Calculated properties

When Na6(SO4)2ClF (Fm-3m) is measured, the refractive index is 1.455 (at 589 nm). Within r2SCAN shifted to the HSE06 gap, sulfohalite (Na6(SO4)2ClF) is found to have a static refractive index n(0) of 1.49, an electronic dielectric constant of 2.22, an index of refraction at 589 nm of 1.50, an Abbe number (ν_d) of 76, a direct optical absorption onset E_onset at 1 μm⁻¹ of 8.10 eV and a calculated absorption onset relative to the band gap of 1.38 eV. Experimentally, Tl2Mn(SO4)2·6H2O (P21/c) has a refractive index of 1.582 (single crystal, at 670.8 nm, least principal value) and a size of the birefringence of 0.0223 (monoclinic Tutton's salt, single crystal, at 589 nm). Within r2SCAN+U+rVV10 shifted to the HSE06 gap, Tutton salt Tl2Mn(SO4)2·6H2O is found to have a static refractive index n(0) of 1.65, an electronic dielectric constant of 2.71, an index of refraction at 589 nm of 1.67, a birefringence in the long-wavelength limit of 0.012, a birefringence at a wavelength of 589 nm of 0.012 and an Abbe number (ν_d) of 49. Within r2SCAN+rVV10 shifted to the HSE06 gap, orthorhombic CsLiThTe3 in Cmcm is found to have a static refractive index n(0) of 2.50, an electronic dielectric constant of 6.27, an index of refraction at 589 nm of 2.82, a birefringence in the long-wavelength limit of 0.209, a birefringence at a wavelength of 589 nm of 0.381 and a direct optical absorption onset E_onset at 1 μm⁻¹ of 2.49 eV. Within r2SCAN+rVV10 shifted to the HSE06 gap, monoclinic SnSiTe3 in C2/m is found to have a static refractive index n(0) of 4.00, an electronic dielectric constant of 16.0, an index of refraction at 589 nm of 3.46, a birefringence in the long-wavelength limit of 0.705, a birefringence at a wavelength of 589 nm of 2.143 and a direct optical absorption onset E_onset at 1 μm⁻¹ of 0.65 eV.